DFT results

## Rb2NaScCl6 [Fm-3m], on the lattice of Rb2NaAlCl6
HSE06 results
mean distance to the nearest neighbour: 2.702 Å
mean distance from the Sc site to its 6 nearest neighbours: 2.454 Å

## MgGaAlO4 [Imma]
DD-r²SCANH results
calculated smallest direct gap: 7.632 eV

## Co$_{2}$Fe$_{2}$Ni$_{3}$Pt [Fmmm]
EAM (force field) results
shear modulus (Hill average): 58.75 GPa
Young's modulus (Hill average): 158.6 GPa
highest zone-centre vibration of the computed cell: 300.1 cm⁻¹
energy of mixing from FeCoNi2 and FeCoPt2 in the P4/mmm structure: -9.916 meV/atom
Poisson's ratio (Hill average): 0.350
longitudinal speed of sound in a polycrystal: 4.812 km/s

## C$_{2}$GeSn$_{5}$ [R3m]
HSE06 results
calculated band gap: 0.00 eV

## CdHg$_{3}$Rh$_{2}$ [Cmmm], uniaxial strain ε = -1.5% along [010]
PET-OMat-S (machine-learned potential) results
volume: 18.7 Å³ per atom

## double perovskite barium indium tantalate
PET-OMat-S (machine-learned potential) results
volume: 14.8 Å³ per atom

## Mo$_{5}$Ni$_{2}$V [P-4m2]
r²SCAN results
bulk modulus: 255 GPa

## HfInZnZr [I4/mmm], at p = 15 GPa
PET-MAD-S 1.6 (machine-learned potential) results
lowest optical phonon at the zone centre (negative if imaginary): 104.7 cm⁻¹

## Ti2N [P-3m1]
r²SCAN results
lattice constant a: 2.992 Å
lattice constant c: 4.778 Å
density: 4.920 g/cm³
mean distance to the nearest neighbour: 2.089 Å
shortest distance from N to its first shell of neighbours: 2.089 Å
longest distance from N to its first shell of neighbours: 2.089 Å
measured: Ti2N (P42/mnm): density = 4.91 g/cm³ (X-ray density)

## Au$_{2}$BaSn$_{2}$ [I4/mmm]
PET-OMAD-S (machine-learned potential) results
formation energy: -0.59 eV per atom

## BeHg$_{3}$S$_{3}$Te [R3m]
HSE06 results
volume: 24.7 Å³ per atom

## BaInPd [P-6m2]
HSE06 results
volume: 30.6 Å³ per atom

## N$_{8}$Sc$_{5}$Y$_{3}$ [P4mm]
optB88-vdW results
remark: doubtful: the gap is so narrow that the bands may be crossed or inverted
calculated band gap: 0.12 eV

## Cs$_{2}$KLa$_{3}$Te$_{6}$ [C2/m]
PBEsol results
calculated smallest direct gap: 1.832 eV

## HfIn5 [Cmmm]
PET-MAD-S 1.6 (machine-learned potential) results
volume: 22.9 Å³ per atom

## Li2CaO2 [P-3m1]
r²SCAN results
mean lattice thermal conductivity at 300 K: 10.38 W/(m K)
lattice thermal conductivity across the c axis at 300 K: 10.94 W/(m K)
lattice thermal conductivity along the c axis at 300 K: 9.264 W/(m K)
mean lattice thermal conductivity at 300 K with a single isotope of each element: 10.52 W/(m K)

## ORa$_{3}$S$_{5}$Sr$_{3}$ [Cm]
PBEsol results
formation energy: -2.09 eV per atom

## SrYAuSTe2 [Cmcm], on the lattice of SrLaAuSTe2
r²SCAN results
mean distance to the nearest neighbour: 2.800 Å
mean distance from the Y site to its 10 nearest neighbours: 3.249 Å

## AuPd$_{2}$Zn$_{3}$ [P4/mmm], +0.5% (001) biaxial strain
r²SCAN results
lowest optical phonon at the zone centre (negative if imaginary): 59.50 cm⁻¹

## Cd$_{2}$S$_{4}$SeZn$_{3}$ [I-4m2], cell parameters taken from Mg$_{2}$Zn$_{3}$S$_{4}$Se
PBEsol results
static dielectric constant: 9.4

## CdMg$_{3}$O$_{4}$ [Imm2]
rMS-RPBEl results
hole mass (harmonic mean over directions): 2.033 m_e

## Al$_{3}$As$_{2}$InSb$_{2}$ [Cm], +0.8% (010) biaxial strain
HSE06 results
volume: 27.6 Å³ per atom

## CsIO$_{4}$ [F-43m]
PBEsol+D3(BJ) results
volume: 23.4 Å³ per atom
measured: CsIO4 (Pnma): volume = 21.20 Å³/atom (diffraction)

## yttrium indium oxide [Pnma]
MACE-MPA-0 (machine-learned potential) results
formation energy: -2.67 eV per atom

## magnesium tungstate [Cmcm]
PBEsol results
hole mass (harmonic mean over directions): 1.429 m_e
shear modulus (Hill average): 40.81 GPa
Young's modulus (Hill average): 99.77 GPa
Poisson's ratio (Hill average): 0.222
longitudinal speed of sound in a polycrystal: 4.487 km/s

## Ba2HfSe4 [I4/mmm], +1.5% biaxial strain in the (001) plane, other dimensions held
PBEsol results
remark: without LO-TO splitting
highest zone-center phonon frequency: 220 cm⁻¹

## HfSiC2 [Pmc21], -1.2% biaxial strain in the (001) plane
B3LYP results
calculated smallest direct gap: 1.438 eV

## MgTaPt2 [P4/mmm]
HSE06 results
calculated band gap: 0.00 eV

## Cr$_{3}$Ir$_{2}$NiZr$_{6}$ [Cmmm]
PBEsol+DMFT results
calculated band gap: 0.00 eV

## ZrTe [P4/nmm], -2.4% biaxial strain in the (001) plane
r²SCAN+D3(BJ) results
remark: without LO-TO splitting
highest zone-center phonon frequency: 208 cm⁻¹

## Ti3MoC2As2 [P3m1]
r²SCAN results
calculated band gap: 0.00 eV

## Sc4Fe3RuIn4 [Imm2]
r²SCAN results
remark: doubtful: the cell isn't fully relaxed
net magnetic moment: 0.46 μB per atom